At the GFN1-xTB (tight binding) level, SnSi₃ in #156 shows an average volume per atom of 24 Å3/atom.
At the PBEsol level, MgZn3O4 in Pmm2 (under -1% of biaxial strain in the (001) plane) shows a calculated maximum bandgap in the neighbourhood of the Fermi energy of 1.121 eV and a calculated gap between the highest occupied and lowest unoccupied levels of 1.121 eV. Experimentally, MgZn3O4 (alloy, P63mc) has a band gap of 3.83 eV (film, optical absorption).
At the PBEsol level, Ni₂GeSi(010) surface in #26 (16.9 Å thick layer) shows a mean nearest-neighbour (NN) spacing of 2.283 Å, a vertical distance between the film's topmost and bottommost nuclei of 15.49 Å and a shortest interatomic distance of 2.211 Å.
According to PET-OMat-S+D3(BJ) (machine-learned potential), CdZn₃S₄ in #215 has a mixing enthalpy with respect to F4̄3m ZnS and F4̄3m CdS of 15.35 meV per atom.
At the PBEsol level, the (11-20) surface of AlBNSb in R3m (6.8 Å film) shows a specific surface energy of 0.6 J m⁻².
According to r2SCAN, MnNbP(010) surface in #62 (7.1 Å thick layer) has an electronic DOS in a window of about ±0.2 eV centered on the Fermi energy of 0.719 states/eV per atom, a spin polarization ratio near the Fermi energy of -8.09 % and a largest local spin magnetic moment μ_spin of 3.498 Bohr magnetons.
According to PBEsol, CoFeSi₄(112̄0) surface in #166 (5.7 Å thick layer) (remark: doubtful) has an electronic DOS in a window of about ±0.2 eV centered on the Fermi energy of 0.544 states/eV per atom.
At the PBEsol level, GeSi2C2Sn in P3m1 shows a unit-cell parameter a of 3.486 Å, a c of 8.748 Å, a density of 4.897 g cm⁻³, a mean nearest-neighbour (NN) spacing of 1.992 Å and a shortest interatomic distance of 1.861 Å.
According to LDA, IrTiO₄ in #65 has a B_0 of 281 GPa.
At the PET-OMat-S (machine-learned potential) level, In4Al3GaP4As4 in P1 shows a B_0 of 62 GPa.
At the HSEsol level, Sn₂Ge₃SiN₈ in #6 shows a calculated maximum bandgap in the neighbourhood of the Fermi energy of 2.496 eV and a calculated gap between the highest occupied and lowest unoccupied levels of 2.496 eV.
At the PW91 level, R-MnO₂(001) surface (4.6 Å thick layer) (remark: not the ground state) shows a largest local spin magnetic moment μ_spin of 2.815 Bohr magnetons.
At the PBE+D3(BJ) level, GeScSbSe4 in R3m shows a formation energy per atom of -0.5 eV/atom.
According to PBE, t-HfO₂(100) surface (5.3 Å thick layer) has a CBM depth below vacuum of 2.1 eV. As measured, HfO2 (phase not stated) has an electron affinity of 2.5 eV.
According to PBEsol, a neutral N-on-Al antisite defect (N_Al) in GaAl₃N₄ in #221 (32-atom cell, chemical potentials of the pure elements) has a formation enthalpy of 8.8 eV.
According to EAM (force field), the (001) surface of B33 ZrNi in Cmcm (10.0 Å film) has a specific surface energy of 2.0 J m⁻².
At the PBEsol+D3(BJ) level, β-Si₃N₄(0001) surface in #176 (7.3 Å thick layer) shows a CBM depth below vacuum of 3.9 eV. Experiment gives Si3N4 (amorphous) an electron affinity of 2 eV.
According to r2SCAN, Nb₂TaN₃(010) surface in #8 (8.8 Å thick layer) has an electronic DOS in a window of about ±0.2 eV centered on the Fermi energy of 0.488 states/eV per atom.
According to HSE06@PBE, the (010) surface of beta-TaNO in P21/c (5.1 Å film) has an IP of 4.1 eV.
At the LDA level, Zn₂CdMgO₄ in #25 (biaxially strained by -3% in the (100) plane (tetragonal {100})) shows a unit-cell parameter a of 3.373 Å, a b-axis lattice constant of 6.398 Å and a c of 4.461 Å.
According to PBE, a neutral S-on-Se antisite defect (S_Se) in a sheet of WSSe (calculated in a cell of 36 atoms) (remark: doubtful) has an IP of 5.8 eV.
According to PBEsol, the (100) surface of PtNi4 in C2/m (7.2 Å film) has an electronic DOS in a window of about ±0.2 eV centered on the Fermi energy of 1.727 states/eV per atom, a spin polarization ratio near the Fermi energy of -72.61 % and a largest local spin magnetic moment μ_spin of 0.741 Bohr magnetons.
At the PBE level, ZnMg₂STe₂(112̄0) surface in #156 (6.5 Å thick layer) shows a CBM depth below vacuum of 3.6 eV.
According to PBE, a substitutional Y impurity at the Sc site (Y_Sc) (site 2 of 2) in InSc₃N₄ in #139 (1 of 12 replaced) has a calculated maximum bandgap in the neighbourhood of the Fermi energy of 0.639 eV and a calculated gap between the highest occupied and lowest unoccupied levels of 0.639 eV.
At the PBEsol level, rock-salt CsH shows a static ε_r of 10.
At the PBE level, PdCo₂Fe₃(100) surface in #65 (6.0 Å thick layer) shows a mean nearest-neighbour (NN) spacing of 2.473 Å, a vertical distance between the film's topmost and bottommost nuclei of 4.282 Å and a shortest interatomic distance of 2.426 Å.
At the SevenNet-0 (machine-learned potential) level, Ga₅PAs₂Sb₂ in #160 shows a B_0 of 48 GPa.
According to PBE+D3(BJ), a neutral O interstitial in Ga2AlN2P in P3m1 (36-atom cell) has an electronic DOS in a window of about ±0.4 eV centered on the Fermi energy of 0.092 states/eV per atom.
At the PBEsol level, spinel In₂HgS₄ shows a formation energy per atom of -0.5 eV/atom.
According to PBEsol, Ag₂KAsO₄(100) surface in #121 (8.8 Å thick layer) has a CBM depth below vacuum of 4.7 eV.
At the PBE level, NiRuGe₂(100) surface in #4 (14.3 Å thick layer) shows a density of states at the Fermi level of 0.452 states/eV per atom.
According to PBE, LiAgI2O6 in P3 has a ⟨ε_∞⟩ of 3.872, an orientationally averaged refractive index in the long-wavelength limit of 1.968 and a birefringence n_∥ − n_⊥ relative to the optic axis of -0.189.